{"formula": "fluorite TiO2", "sg": "Fm-3m, No. 225", "xc": "GFN1-xTB (tight binding)", "volume [Å³/atom]": 9, "experiment": "TiO2 (P42/mnm): volume 10.41 Å³/atom (diffraction)"}
{"formula": "rhombohedral FeRu", "sg": "R-3m, No. 166", "xc": "PET-OMat-S (machine-learned potential)", "remark": "not the ground state", "volume [Å³/atom]": 13}
{"formula": "paratellurite (TeO2)", "xc": "PBEsol", "volume [Å³/atom]": 14, "experiment": "volume 14.70 Å³/atom (diffraction)"}
{"formula": "monoclinic Ge7Si9", "sg": "Pm, No. 6", "case": "+2.4% (010) biaxial strain", "xc": "PBEsol", "volume [Å³/atom]": 22}
{"formula": "orthorhombic TiSi2O6", "sg": "C222, No. 21", "case": "pressure: 4 GPa", "xc": "PBE", "volume [Å³/atom]": 16}
{"formula": "NaCsClI", "sg": "P4/mmm", "xc": "r²SCAN+D3(BJ)", "volume [Å³/atom]": 44}
{"formula": "orthorhombic Eu2PrAlO5", "sg": "Cmc2_1, No. 36", "xc": "PBE+U", "volume [Å³/atom]": 16}
{"formula": "orthorhombic Co4S5F3", "sg": "Imm2, No. 44", "xc": "PBE", "volume [Å³/atom]": 14}
{"formula": "orthorhombic FePtPdNi", "sg": "Pmmm, No. 47", "case": "-1.5% (010) biaxial strain", "xc": "EAM (force field)", "volume [Å³/atom]": 13}
{"formula": "CdNi3O4", "sg": "Pm-3m", "xc": "PBEsol", "volume [Å³/atom]": 10}
{"formula": "C14 ScFe2", "sg": "P63/mmc", "case": "+1% biaxial strain in the (0001) plane", "xc": "PET-OMat-S (machine-learned potential)", "volume [Å³/atom]": 14, "experiment": "unstrained ScFe2 (Fd-3m): volume 14.53 Å³/atom (diffraction)"}
{"formula": "bixbyite In2O3", "xc": "PET-OMAD-S (machine-learned potential)", "volume [Å³/atom]": 13, "experiment": "volume 12.94 Å³/atom (diffraction)"}
{"formula": "LiLa4CoO8", "sg": "Cmmm", "xc": "PBE+U", "volume [Å³/atom]": 13}
{"formula": "rhombohedral Bi", "sg": "R-3m, No. 166", "xc": "LDA", "volume [Å³/atom]": 34, "experiment": "volume 35.38 Å³/atom (diffraction)"}
{"formula": "triclinic Li3V2FeO6", "sg": "P-1, No. 2", "xc": "PBE+U", "volume [Å³/atom]": 9}
{"formula": "tetragonal Cs2AgSbI6", "sg": "P4/mmm, No. 123", "case": "-2.25% uniaxial deformation along [110]", "xc": "MACE-MPA-0 (machine-learned potential)", "volume [Å³/atom]": 46}
{"formula": "tiemannite (HgSe)", "case": "+4.5% (001) biaxial strain", "xc": "r²SCAN", "volume [Å³/atom]": 30, "experiment": "unstrained HgSe (F-43m): volume 28.15 Å³/atom (diffraction)"}
{"formula": "cubic Mg2Ni", "sg": "Fm-3m, No. 225", "xc": "LDA", "volume [Å³/atom]": 18, "experiment": "Mg2Ni (P6222): volume 17.17 Å³/atom (diffraction)"}
{"formula": "rhombohedral PdAuAgSn", "sg": "R-3m, No. 166", "xc": "MACE-MPA-0 (machine-learned potential)", "volume [Å³/atom]": 18}
{"formula": "blue gold (AuIn2)", "xc": "PBEsol", "volume [Å³/atom]": 23, "experiment": "volume 22.91 Å³/atom (diffraction)"}
{"formula": "MnFeNiO4", "sg": "Imma", "case": "-0.8% uniaxial strain along [100]", "xc": "PBEsol", "volume [Å³/atom]": 10}
{"formula": "CSi7", "sg": "P3m1", "xc": "LDA", "volume [Å³/atom]": 17}
{"formula": "NaScSi2O6", "sg": "C2/c", "xc": "PBE", "volume [Å³/atom]": 12, "experiment": "volume 11.38 Å³/atom (diffraction)"}
{"formula": "tetragonal BaCuPbO4", "sg": "I4mm, No. 107", "case": "+2.25% (100) biaxial strain", "xc": "PET-MAD-S 1.6 (machine-learned potential)", "volume [Å³/atom]": 14}